Calculations on Ca2YbIn2H2 (I4/mmm) with the Hubbard-I limit (on PBEsol, with multiplets scaled to measurement) yield a valence of the f ion in the Hubbard-I limit of 2.
Calculations on Ba2SmTaO6 (R-3) with the Hubbard-I limit (on PBEsol, with multiplets scaled to measurement) yield a valence of the f ion in the Hubbard-I limit of 3 and a valence-band-to-f charge-transfer energy in the Hubbard-I approximation of 4.4 eV.
With the Hubbard-I limit (on PBEsol, with multiplets scaled to measurement), we obtain for PrPt4B (P6/mmm) a valence of the f ion in the Hubbard-I limit of 3 and a valence-band-to-f charge-transfer energy in the Hubbard-I approximation of 2.7 eV.
Calculations on layered perovskite Nd2Ti2O7 with the Hubbard-I limit (on PBEsol, with multiplets scaled to measurement) yield a valence of the f ion in the Hubbard-I limit of 3 and a valence-band-to-f charge-transfer energy in the Hubbard-I approximation of 5.4 eV.
With the Hubbard-I limit (on PBEsol, with multiplets scaled to measurement), we obtain for Cs2LiCeCl6 (Fm-3m) a valence of the f ion in the Hubbard-I limit of 3 and a valence-band-to-f charge-transfer energy in the Hubbard-I approximation of 6.1 eV.
Calculations on rock salt DyAs with the Hubbard-I limit (on PBEsol, with multiplets scaled to measurement) yield a valence of the f ion in the Hubbard-I limit of 3 and a valence-band-to-f charge-transfer energy in the Hubbard-I approximation of 3.2 eV.
With the Hubbard-I limit (on PBEsol, with multiplets scaled to measurement), we obtain for SmN (Fm-3m) a valence of the f ion in the Hubbard-I limit of 3 and a valence-band-to-f charge-transfer energy in the Hubbard-I approximation of 3.3 eV.
Calculations on Tm4Ni2InGe4 (C2/m) with the Hubbard-I limit (on PBEsol, with multiplets scaled to measurement) yield a valence of the f ion in the Hubbard-I limit of 3 and a valence-band-to-f charge-transfer energy in the Hubbard-I approximation of 1.9 eV.